Simulation summary

* L21 AlCo<sub>2</sub>V: LDA volume 11.1 Å³/atom
* FeSe (iron(II) selenide) [No. 194], ε_[1-100] = +1.5%, uniaxial: CHGNet 0.3.0 (machine-learned potential) volume 16.0 Å³/atom; vs measured: unstrained FeSe (P63/mmc): volume = 17.02 Å³/atom (diffraction)
* Bi<sub>3</sub>SbTe<sub>6</sub> [No. 6], +3% (001) biaxial strain: SevenNet-0+D3(BJ) (machine-learned potential) volume 33.7 Å³/atom
* wurtzite mercuric telluride: PBEsol volume 34.6 Å³/atom; vs measured: HgTe (F-43m): volume = 33.85 Å³/atom (diffraction)